How well do first-principles methods describe C4H7AgN2O3 (C2221)?

Volume
- calculated, r²SCAN+rVV10: 8.88 Å³/atom
- expt.: 9.41 Å³/atom (296 K, diffraction)
- expt.: 9.43 Å³/atom (296 K, diffraction)